DFT results

When Cs2TiBr5I [I4mm] (-0.5% biaxial strain in the (110) plane) is calculated with DFT-r2SCAN, the V/N is 36.8 A^3/atom.

When NbWTi2C4 [P4mm] is calculated with OFR2, the V/N is 10.4 A^3/atom.

Experiment gives unstrained MgO (Fm-3m) a volume of 9.44 Å³/atom (diffraction). We ran LAK on MgO (-1% uniaxial strain along [001]) and found that its V/N is 9.2 A^3/atom.

When ordered Mg0.5Zn0.5PbBr4 [C2/m] is calculated with HSE06+D3(BJ), the V/N is 29.4 A^3/atom.

In experiments on Pd2Si (P-62m), the volume is 13.94 Å³/atom (diffraction). We ran DFT-HSE06 on hexagonal Pd2Si and found that its V/N is 14.0 A^3/atom.

In the lab, Al2MgS4 (Pnma) shows a volume of 19.10 Å³/atom (diffraction). When Al2MgS4 [P-42m] is calculated with TM, the V/N is 21.3 A^3/atom.

We ran DFT-r2SCAN on Sn2GaMgBa [I-4m2] and found that its V/N is 28.6 A^3/atom.

Experimentally, AlAsO4 (P3121) has a volume of 13.68 Å³/atom (diffraction). We ran r2SCAN-L on AlAsO4 [F-43m] and found that its V/N is 20.0 A^3/atom.

We ran DFT-PBEsol on PbInTlBr2I2 [Cm] and found that its V/N is 37.0 A^3/atom.

When Mg2HfZrN4 [P2/m] (+3.6% biaxial strain in the (010) plane) is calculated with MS1, the V/N is 12.0 A^3/atom.

We ran PET-OMAD-S (machine-learned potential) on ZrMg3 [P4/mmm] and found that its V/N is 21.7 A^3/atom.

When ZnInAsSe [R3m] is calculated with TM (remark: doubtful: the cell isn't fully relaxed), the V/N is 25.4 A^3/atom.